Calculated properties

Formula	Space group	Case	Method	Remark	Result	expt.
tetragonal NbGa intermetallic	I4$_1$/amd	(110) face, t$_{film}$ = 7.7 Å	DFT-PBEsol	-	computed band gap 0.00 eV	-
tetragonal Zr$_2$N$_2$O	I4/mmm	-	DFT-PBEsol	-	computed band gap 1.54 eV	-
orthorhombic ZrIr$_2$Si (zirconium iridium silicide)	Cmcm	-	DFT (r2SCAN)	-	cell parameter a 3.735 angstrom; unit-cell edge length b 9.630 angstrom; c-axis lattice parameter 6.899 angstrom; crystal density 13.48 g/cm3; average distance from each atom to its closest neighbor 2.506 angstrom; minimum interatomic distance 2.432 angstrom	-
ZrCoGe	P4/nmm	(001) surface, 12.8 Å film	DFT (r2SCAN)	-	DOS within ~0.2 eV of E$_F$ 0.704 states/eV per atom	-
rhombohedral Pb$_5$STe$_4$	R-3m	(11-20) face, t$_{film}$ = 4.5 Å	rSCAN	-	E$_{vac}$ − E$_{CBM}$ 3.48 eV	-
VNiGe	Pnma	(110) surface, 9.3 Å film	hybrid DFT (HSE06)	-	DOS within ~0.2 eV of E$_F$ 0.442 states/eV per atom	-
trigonal PtSeTe	P-3m1	-	r2SCAN+rVV10	-	DOS within ~0.4 eV of E$_F$ 0.326 states/eV per atom	-
tetragonal Ag$_2$CdSiSe$_4$	I-42m	-	DFT (LDA)	-	computed HOMO-LUMO energy gap ΔE$_{HL}$ 0.130 eV	-
monoclinic Ga$_2$NP	Cm	P$_{Ga}^{×}$ defect (site 3 of 4), 32-atom supercell, referenced to the pure elements	DFT-PBEsol	doubtful	ΔE$_f$ 1.58 eV	-
Hg8SeTe7	Pmm2	-	DFT (r2SCAN)	-	cell parameter a 4.623 angstrom; unit-cell edge length b 9.253 angstrom; c-axis lattice parameter 13.02 angstrom	-
tetragonal CuGa$_5$ intermetallic	I4/mcm	Ni$_{Cu}$ defect, substitution level 1/4	DFT-PBEsol	-	energy of substitution -1.05 eV	-
trigonal MgCdZn$_2$Te$_4$ (magnesium cadmium zinc telluride)	P3m1	-	DFT (LDA)	doubtful: it includes the strain energy of another functional's geometry	ΔE$_f$ -0.45 eV/atom	-
HfTi2Ru4Al	Pmmm	-	DFT-PBEsol	-	DOS within ~0.4 eV of E$_F$ 0.393 states/eV per atom; G$_H$ 107.5 GPa; Hill-averaged Young's modulus 278.1 GPa; formation energy referenced to the Pmmm phases of Hf$_3$Ru$_4$Al and Ti$_3$Ru$_4$Al 26.05 meV per atom; Poisson's ratio (Voigt–Reuss–Hill average) 0.293; polycrystalline longitudinal sound velocity 6.041 km s⁻¹	-
trigonal BeZn$_2$SeTe$_2$	P3m1	(11-20) face, t$_{film}$ = 10.2 Å	DFT (LDA)	-	computed smallest valence-to-conduction band gap at the same k-point 1.644 eV	-
monoclinic NiRu$_2$Cu$_2$Al$_5$ intermetallic	Cm	-	optB86b-vdW	doubtful: it includes the strain energy of another functional's geometry	ΔE$_f$ -0.34 eV/atom	-
orthorhombic CsRbPb$_2$Bi$_2$ intermetallic	Imm2	(010) face, t$_{film}$ = 7.0 Å	hybrid DFT (HSE06)	-	E$_{vac}$ − E$_{CBM}$ 2.43 eV	-
wurtzite InP	-	-	evGW0@r2SCAN	-	computed width of the largest electronic gap close to E$_F$ 1.317 eV; computed HOMO-LUMO energy gap ΔE$_{HL}$ 1.317 eV	InP (P63mc): band gap 1.42 eV (nanostructure, 300 K, photoluminescence)
trigonal BiSeBr	P3m1	two-dimensional structure, 2 ML	HLE17	-	computed band gap 1.68 eV	bulk BiSeBr (Pnma): band gap 1.5 eV (experimental value quoted from Springer Materials)
monoclinic W$_2$GeSi$_3$	P2$_1$/m	As$_{Ge}$ defect, substitution level 1/4	hybrid DFT (HSE06)	-	DOS within ~0.4 eV of E$_F$ 0.145 states/eV per atom	-
Ta2Nb2Pt5	Immm	-	DFT-PBEsol	-	computed band gap 0.00 eV	-
rhombohedral PtNiF$_2$ (platinum nickel fluoride)	R-3m	-	PBEsol+SOC	-	DOS within ~0.2 eV of E$_F$ 0.618 states/eV per atom; largest atomic spin magnetic moment 1.602 Bohr magnetons; largest absolute orbital contribution to an atom's magnetic moment 0.128 Bohr magnetons	-
trigonal GeSb$_4$Se$_7$	P-3m1	Te$_{Se}$ defect (site 3 of 4), substitution level 1/28	r2SCAN+rVV10	-	energy of substitution 0.22 eV	-
Ca2GaBi4	I4/mmm	neutral Bi vacancy, 28-atom cell	DFT (r2SCAN)	-	DOS within ~0.4 eV of E$_F$ 0.375 states/eV per atom	-
monoclinic Nb$_4$IrPd$_3$Si$_4$ (niobium iridium palladium silicide)	Pm	Zr$_{Nb}$ defect (site 3 of 4), substitution level 1/8	hybrid DFT (HSE06)	-	energy of substitution -0.82 eV	-
orthorhombic La$_3$Bi$_7$ intermetallic	Cmmm	(100) face, t$_{film}$ = 9.7 Å	HISS	-	DOS within ~0.2 eV of E$_F$ 0.387 states/eV per atom	-
tetragonal Hf$_3$Zr$_2$C$_5$ (hafnium zirconium carbide)	I4/mmm	V$_{Hf}^{×}$ defect (site 2 of 2), 50-atom supercell, referenced to the pure elements	PET-MAD-S 1.6 (machine-learned potential)	-	ΔE$_f$ 9.11 eV	-
tetragonal Be$_2$STe	I-42d	-	hybrid DFT (HSE06)	-	computed width of the largest electronic gap close to E$_F$ 2.995 eV; computed HOMO-LUMO energy gap ΔE$_{HL}$ 2.995 eV	-
orthorhombic BaAg$_2$VS$_4$ (barium silver vanadium sulfide)	I222	-	PBEsol+DMFT	-	largest local d moment surviving at long times in the paramagnet 1.280 Bohr magnetons; highest instantaneous on-site magnetic moment of the d electrons 2.009 Bohr magnetons; quasi-particle mass in units of the bare band mass 2.188	-
tetragonal SrPt$_2$Cd$_4$ intermetallic	P4$_2$/mnm	Pd$_{Pt}$ defect, substitution level 1/8	HISS	-	DOS within ~0.4 eV of E$_F$ 0.299 states/eV per atom	-
Si$_2$Se	-	Se$_{Si}^{×}$ defect (next to 2 Se and 2 Si) in a sheet, 24 atoms/cell	DFT (LDA)	doubtful	VBM depth below vacuum 4.73 eV	-
tetragonal Ag$_8$Sb (silver antimonide)	I4/mmm	-	DFT (r2SCAN)	-	ΔE$_f$ 0.03 eV/atom	-
trigonal Zn$_2$Al$_3$ intermetallic	P-3m1	-	hybrid DFT (HSE06)	-	computed band gap 0.00 eV	-